LDA run on Fe3C in #62 (remark: doubtful) finished: atomic volume = 8.6 Å³/atom; vs experiment: volume 9.66 Å³/atom (60 K, diffraction)
PBE+U run on CrNa8O6 in #185 finished: enthalpy of formation = -1.71 eV/atom
PBE run on Fe3MoLi4P4 in #38, -2% (100) biaxial strain finished: DOS within ~0.4 eV of EF = 0.496 states/eV per atom, spin polarisation in the vicinity of the Fermi level = -30.76 %, largest on-site spin moment = 1.374 Bohr magnetons, energy relative to the unstrained structure = 5.245 meV atom⁻¹, average in-plane normal stress (+ tensile, − compressive) = -2.987 GPa
TPSS run on Mn2SeTe in #187, +2.4% (0001) biaxial strain finished: calculated Eg = 0.25 eV; vs experiment: Mn2SeTe (alloy, P63mc): band gap 2.7 eV (film, UV-visible optical transmission)
PET-MAD-S 1.6 (machine-learned potential) run on Sb2CO in #187, at a pressure of 15 GPa finished: atomic volume = 14.0 Å³/atom
r²SCAN run on Zr2TiPdSi4 in Pm finished: minimum distance from Zr to its nearest neighbors = 2.670 Å, d_max from Zr to its first coordination shell = 2.960 Å
TPSS run on TiHfSe4 in #65 finished: DOS within ~0.2 eV of EF = 0.119 states/eV per atom
r²SCAN run on Al in #225, at a pressure of 1.5 GPa finished: DOS within ~0.2 eV of EF = 0.342 states/eV per atom, avg. Fermi velocity vF = 15.42 10⁵ m/s, melting point = 1178 K; vs experiment: Al (Fm-3m) at ambient pressure: melting point 933 K (CRC Handbook value)
PBE run on Rb2Sn2O3 in R-3m, -0.5% biaxial strain in the (0001) plane (remark: doubtful: the differences between the cells may be largely numerical noise or rounding) finished: effective mass of electrons = 0.33 m_0
PBEsol run on CuMoTi in #216 finished: enthalpy of formation = 1.06 eV/atom
PBE run on CaS3 in #25, at a pressure of 0.5 GPa finished: avg. Fermi velocity vF = 13.03 10⁵ m/s
PET-OMat-S (machine-learned potential) run on hexagonal close-packed Pt finished: B0 = 247 GPa; vs experiment: Pt (phase not stated): bulk modulus 277 GPa (300 K, isothermal, from equation-of-state fit)
PBE run on SnTiBa2O6 in #25 finished: calculated Eg = 1.70 eV
WC run on Cd2AsCl in #160, +0.8% (0001) biaxial strain (remark: without LO-TO splitting) finished: highest-frequency Γ mode without LO–TO splitting = 207 cm-1
PBEsol run on MnRbSb in #129, +3% (001) biaxial strain finished: a = 4.702 Å, lattice constant c = 8.299 Å, ρ_calc = 4.745 g/cm3, average nearest-neighbour interatomic distance = 3.040 Å, minimum distance from Sb to its nearest neighbors = 2.749 Å, d_max from Sb to its first coordination shell = 2.749 Å; vs experiment: unstrained MnRbSb (P4/nmm): a = 4.717 Å (powder, 9.9 K, neutron diffraction)
PBE run on Zn3CdO4 in #160 finished: atomic volume = 13.4 Å³/atom
PBE run on Pb3Cd5Te8 in #8 finished: ρ_calc = 6.293 g/cm3, average nearest-neighbour interatomic distance = 2.891 Å, a = 32.10 Å, lattice constant b = 4.663 Å, lattice constant c = 7.783 Å, conventional unit cell angle β = 92.76 degrees
PET-OMAD-S (machine-learned potential) run on Al6P5As in #6 finished: arithmetic mean of the Voigt and Reuss shear moduli = 41.24 GPa, E_VRH = 105.6 GPa
PBEsol run on SnSe in #216 finished: atomic volume = 36.9 Å³/atom; vs experiment: SnSe (Fm-3m): volume 27.27 Å³/atom (diffraction)
HSE06@PBE run on alpha-GaN, shear strain of +4.5% between the [1-100] and [0001] directions finished: calculated smallest direct gap = 3.079 eV; vs experiment: unstrained GaN (2H, P63mc): band gap 3.4 eV
PBE run on Pb2SiC in #8 finished: atomic volume = 22.9 Å³/atom
LDA run on AlScN2 in #33, -0.75% (100) biaxial strain finished: orientationally averaged effective hole mass (harmonic average) = 0.769 m_0
MACE-MPA-0 (machine-learned potential) run on MgBaC2O6 in #166, initialized in the R-3m phase finished: atomic volume = 12.8 Å³/atom; vs experiment: volume 12.21 Å³/atom (diffraction)
r²SCAN run on Cd2STe in P-4m2, +1.5% biaxial strain in the (110) plane finished: energy relative to the unstrained structure = 1.737 meV atom⁻¹, average in-plane normal stress (+ tensile, − compressive) = 0.618 GPa